Compound  Symmetry  System  Method  Remark  Result  experiment
monoclinic GeSi₂N₄  Cc  -  r2SCAN+rVV10  -  calculated maximum gap around the Fermi energy 3.776 eV; calculated ε(lowest unoccupied) − ε(highest occupied) 3.776 eV  -
(101̄0)-oriented hexagonal ZrN surface  P6₃/mmc  10.9 Å thin film  LDA  -  work function φ 3.60 eV  ZrN (Fm-3m): work function 3.9 eV
(101)-oriented tetragonal CoNiSi₄ surface  P4/mmm  12.3 Å thin film  rVV10  -  work function φ 5.03 eV  -
orthorhombic GaSbSeTe₂  Imm2  -  PET-OMat-S (machine-learned potential)  -  average volume per atom 28.1 A^3/atom  -
cubic La₃Sn  Pm3̄m  -  PBE  -  average volume per atom 32.2 A^3/atom  volume 33.65 Å³/atom (diffraction)
trigonal WMoSi₂C₄  P3m1  -  PBEsol  -  density of states N(E) averaged over approximately EF ± 0.4 eV 0.413 states/eV per atom  -
TiPdSi2  Pmc21  neutral Ti vacancy, 32-atom cell, from the pure elements  MACE-MPA-0 (machine-learned potential)  -  ΔEf 1.85 eV  -
Chevrel-phase Mo₆SnS₈  -  -  GFN1-xTB (tight binding)  -  density of states N(E) averaged over approximately EF ± 0.4 eV 0.603 states/eV per atom  -
WTiO4  P21/c  -  r2SCAN  -  density of states N(E) averaged over approximately EF ± 0.4 eV 0.532 states/eV per atom  -
Tl2O  R-3m  -  PET-OMat-S+D3(BJ) (machine-learned potential)  -  average volume per atom 23.0 A^3/atom  volume 22.51 Å³/atom (diffraction)
(111)-oriented Ge surface  -  13.3 Å slab, dangling bonds saturated with H  PBEsol  doubtful: it includes the strain energy of another functional's geometry  γ (relative to bulk and molecular H₂) 0.278 J/m²  -
(100)-oriented orthorhombic TiVO₄ surface  Pmn2₁  7.4 Å thin film  PBEsol  -  mean nearest-neighbour distance 1.764 Å; distance between the top and bottom atomic planes of the slab 5.971 Å; closest atom–atom distance 1.704 Å  -
(110)-oriented cubic K₂SiF₆ surface  Fm3̄m  11.5 Å thin film  PBEsol  -  electron affinity χ 1.38 eV  -
(100)-oriented tetragonal YAgTe₂ surface  P4̄2₁m  3.5 Å thin film  r2SCAN  -  ionization energy 5.20 eV  -
tetragonal MgCdSi₂As₄  I4̄  -  PET-MAD-S 1.6 (machine-learned potential)  -  enthalpy of formation -0.30 eV atom⁻¹  -
rhombohedral Pb₅S₄Te  R3̄m  -  HSE03  -  calculated minimum vertical band gap 0.852 eV  -
theta-Al₂Cu  -  neutral vacant Cu site, 24-site supercell, μ_Cu at the Cu-rich limit  LDA  -  ΔEf 1.12 eV  -
(112̄0)-oriented trigonal Na₂PtC₂ surface  P3̄m1  9.1 Å thin film  LDA  -  electron affinity χ 3.58 eV  -
rhombohedral Y₂ScAlN₄  R3m  Ti at the Y position (site 4 of 4), 25% Ti substitution  r2SCAN  -  calculated ε(lowest unoccupied) − ε(highest occupied) 0.000 eV  -
orthorhombic SnSi₅Ge₆  Pmm2  Sb at the Ge position (site 4 of 4), substituted fraction x = 1/12  PBE  doubtful  substitutional energy 0.72 eV  -
Ga2AlAs2Sb  Pmn21  (100) surface, 8.2 Å film  vdW-DF-C09  -  ionization energy 4.89 eV  -
Ni₃In₂S₂ shandite  -  neutral vacant Ni site, 28-atom supercell, referenced to the pure elements  r2SCAN  -  ΔEf 0.72 eV  -
Ta3NbC4  Cmmm  -  vdW-DF  -  density of states N(E) averaged over approximately EF ± 0.4 eV 0.328 states/eV per atom  -
orthorhombic Al₂Ga₂SbAs₃  Cmm2  -  r2SCAN  -  average distance from Ga to its 4 nearest neighbors 2.513 Å  -